Crystal	Symmetry	System	measured	Functional	Volume per atom [A^3/atom]
cadmium diphosphide (CdP2)	#98	-	CdP2 (Pna21): volume 23.07 Å³/atom (diffraction)	DFT (r2SCAN)	22
CuSiAsS	#160	-	-	DFT (r2SCAN)	19
CdZnSnSe4	#82	+2% biaxial strain in the (001) plane	-	mBEEF	29
Li2CsCl3	#71	-	-	DFT (r2SCAN)	24